We ran PBEsol on B2 ScRu and found that its a-axis length is 3.169 Å, its crystallographic density D_x is 7.620 g/cm3, its average nearest-neighbor distance ⟨d_NN⟩ is 2.744 Å and its mean interatomic distance between ruthenium and its 8 nearest neighbouring atoms is 2.744 Å. Experimentally, it has a = 3.203 Å (diffraction) and a density of 7.4 g/cm³ (B2).

We ran r²SCAN+D3(BJ) on GaS (R3m, rhombohedral) and found that its a-axis length is 3.577 Å, its lattice parameter c is 23.19 Å, its crystallographic density D_x is 3.947 g/cm3, its average nearest-neighbor distance ⟨d_NN⟩ is 2.326 Å and its shortest interatomic distance involving Ga is 2.325 Å. In the lab, it shows a = 3.601, c = 23.38 Å (3-layer polytype, powder, X-ray diffraction). In the lab, GaS (hexagonal (lamellar), P63/mmc) shows a density of 3.86 g/cm³.

We ran r²SCAN+D3(BJ) on V3S5Se (P3m1) and found that its a-axis length is 3.195 Å, its lattice parameter c is 18.08 Å, its crystallographic density D_x is 4.073 g/cm3 and its average nearest-neighbor distance ⟨d_NN⟩ is 2.366 Å.

We ran HSE06 on Ag3VSSe3 (R3m) and found that its a-axis length is 8.635 Å, its lattice parameter c is 11.04 Å, its crystallographic density D_x is 4.498 g/cm3 and its average nearest-neighbor distance ⟨d_NN⟩ is 2.372 Å.

When MgPb₂S₂Se (I4/mmm, tetragonal) (at 2 GPa) is calculated with PBEsol, the a-axis length is 4.051 Å, the lattice parameter c is 17.05 Å, the crystallographic density D_x is 6.906 g/cm3, the average nearest-neighbor distance ⟨d_NN⟩ is 2.702 Å, the minimum first-shell distance around Mg is 2.549 Å and the longest Mg–neighbour distance in the first coordination sphere is 2.864 Å.

We ran r²SCAN on TiPtSi (F-43m, cubic) (at 8 GPa) and found that its a-axis length is 5.791 Å, its crystallographic density D_x is 9.268 g/cm3, its average nearest-neighbor distance ⟨d_NN⟩ is 2.508 Å, its minimum first-shell distance around Pt is 2.508 Å, its longest Pt–neighbour distance in the first coordination sphere is 2.508 Å and its relative volume change is -3.974 %.

When ZnCN₂ (I-42d, tetragonal) is calculated with PBEsol, the a-axis length is 8.786 Å, the lattice parameter c is 5.395 Å, the crystallographic density D_x is 3.363 g/cm3 and the average nearest-neighbor distance ⟨d_NN⟩ is 1.414 Å. As measured, it has a = 8.805, c = 5.433 Å (293 K, diffraction).

We ran r²SCAN on rhombohedral LaFeO₃ (at 5 GPa) and found that its a-axis length is 5.543 Å, its lattice parameter c is 13.26 Å, its crystallographic density D_x is 6.855 g/cm3, its average nearest-neighbor distance ⟨d_NN⟩ is 2.064 Å, its minimum first-shell distance around Fe is 1.979 Å and its longest Fe–neighbour distance in the first coordination sphere is 1.979 Å. Measurements on LaFeO3 (perovskite, Pnma) at ambient pressure find a density of 6.631 g/cm³ (from unit-cell volume).

We ran r²SCAN on Ta₂AlCo₅ (C222, orthorhombic) (+1.2% uniaxial strain along [100]) and found that its a-axis length is 5.214 Å, its b-axis length is 7.473 Å, its lattice parameter c is 5.216 Å, its crystallographic density D_x is 11.17 g/cm3, its average nearest-neighbor distance ⟨d_NN⟩ is 2.525 Å and its minimum first-shell distance around Al is 2.535 Å.

We ran HSE06+D3 on 3R-MoSe2 (R3m) (-2% uniaxial strain along [11-20]) and found that its a-axis length is 3.260 Å, its lattice parameter c is 19.71 Å, its crystallographic density D_x is 7.061 g/cm3, its average nearest-neighbor distance ⟨d_NN⟩ is 2.495 Å, its minimum first-shell distance around Se is 2.495 Å and its longest Se–neighbour distance in the first coordination sphere is 2.512 Å. In experiments on unstrained MoSe2 (2H, P63/mmc), the density is 6.98 g/cm³. In experiments on unstrained MoSe2 (3R, R3m), a = 3.292, c = 19.392 Å.

When Mg₃VO₄ (P2/c, monoclinic) (-1.2% biaxial strain in the (100) plane) is calculated with HSE06, the a-axis length is 5.215 Å, the b-axis length is 5.913 Å, the lattice parameter c is 5.090 Å, the crystallographic density D_x is 4.204 g/cm3, the average nearest-neighbor distance ⟨d_NN⟩ is 2.076 Å and the minimum first-shell distance around Mg is 2.056 Å.

We ran r²SCAN on B27 TiSi (-1% biaxial strain in the (001) plane) and found that its a-axis length is 6.441 Å, its b-axis length is 3.597 Å, its lattice parameter c is 5.013 Å, its crystallographic density D_x is 4.343 g/cm3, its average nearest-neighbor distance ⟨d_NN⟩ is 2.466 Å and its minimum first-shell distance around Ti is 2.554 Å. Experimentally, TiSi (Pnma) has a = 6.55, b = 3.64, c = 4.99 Å (published cell of synthetic TiSi, on the paper's own axes). Experimentally, unstrained TiSi (orthorhombic, Pnma) has a density of 4.24 g/cm³.